{"compound": "Sn3GeO8", "space_group": "Immm", "method": "r2SCAN meta-GGA", "static ε_r": 12}
{"compound": "Ag3VS3Se", "space_group": "#160", "method": "DFT (PBEsol)", "remark": "doubtful", "static ε_r": 7}
{"compound": "Cs2NaAlH6", "space_group": "Fm-3m", "method": "DFT (PBEsol)", "static ε_r": 9}
{"compound": "Ba2AlGa3O8", "space_group": "#1", "method": "DFT (PBEsol)", "static ε_r": 14}
{"compound": "LaOBr", "space_group": "#129", "method": "DFT (PBEsol)", "static ε_r": 15, "lab value": "LaOBr (tetragonal layered, P4/nmm): static permittivity 9 (nanostructure, along c, 300 K, Dirac point shift in dual-gated graphene field-effect devices)"}
{"compound": "CsCuSe", "space_group": "#63", "system": "[100] axis strained uniaxially by +2.4%", "method": "r2SCAN meta-GGA", "static ε_r": 7}
{"compound": "K3NaCl4", "space_group": "#65", "method": "r2SCAN+D4", "static ε_r": 6}
{"compound": "SrZnO2", "space_group": "#166", "system": "(10-10)-plane biaxial strain: +2%", "method": "r2SCAN meta-GGA", "static ε_r": 7}